{"formula": "CdTl₂GeTe₄", "sg": "I4̄2m, #121", "xc": "PBEsol", "length of lattice vector a [Å]": 8.318, "c-axis length [Å]": 6.976, "ρ [g/cm^3]": 7.598, "mean nearest-neighbor separation [Å]": 2.859, "minimum distance from Ge to its nearest neighbors [Å]": 2.629, "largest Ge–ligand distance in the first coordination shell [Å]": 2.629, "measured": "a = 8.383, c = 7.077 Å (175 K, diffraction)"}
{"formula": "MnSTe", "sg": "P-6m2", "case": "on the lattice of ReSTe", "xc": "rev-vdW-DF2", "net magnetization [μB per atom]": 0.45}
{"formula": "TaAlBa₂O₆", "sg": "P4/mmm, #123", "case": "biaxially strained by -1% in the (001) plane", "xc": "RPBE", "remark": "doubtful", "direction-averaged hole mass m_h (harmonic mean) [m₀]": 1.359}
{"formula": "ZrMoSe₄", "sg": "P6̄m2, #187", "case": "biaxially strained by -2% in the (0001) plane", "xc": "rev-vdW-DF2", "E_strain [meV atom⁻¹]": 10.71, "mean in-plane stress (negative in compression) [GPa]": -3.800}
{"formula": "Ga₅InP₅As", "sg": "P3m1, #156", "case": "uniaxial strain ∥ [0001]: +2%", "xc": "revPBE", "calculated energy band gap [eV]": 0.48}
{"formula": "zinc-blende ZnS", "case": "uniaxial strain ∥ [110]: -0.5%", "xc": "Stillinger-Weber (force field)", "volume per atom [Å³/atom]": 19.7, "measured": "unstrained ZnS (F-43m): volume = 19.78 Å³/atom (diffraction)"}
{"formula": "TiSiO₄", "sg": "Cmmm, #65", "xc": "SCAN", "volume per atom [Å³/atom]": 9.1}
{"formula": "TaErO₂S₂", "sg": "R3̄m, #166", "xc": "PBEsol", "net magnetization [μB per atom]": 0.45}
{"formula": "InB3P2Sb2", "sg": "Pm", "xc": "PBE+D3", "remark": "doubtful: it includes the strain energy of another functional's geometry", "formation energy [eV atom⁻¹]": 0.14}
{"formula": "Zr₃O", "sg": "R32, #155", "case": "shear strain of +2.25% between the [0001] and [11̄00] directions", "xc": "PBE", "mean nearest-neighbor separation [Å]": 2.268, "minimum distance from O to its nearest neighbors [Å]": 2.256, "largest O–ligand distance in the first coordination shell [Å]": 2.300}
{"formula": "AlIn₅P₄As₂", "sg": "P3m1, #156", "xc": "MACE-MPA-0 (machine-learned potential)", "formation energy [eV atom⁻¹]": -0.27}
{"formula": "Zr₂ScKO₆", "sg": "P4/mmm, #123", "xc": "PBE", "remark": "doubtful", "electron effective mass [m₀]": 0.89}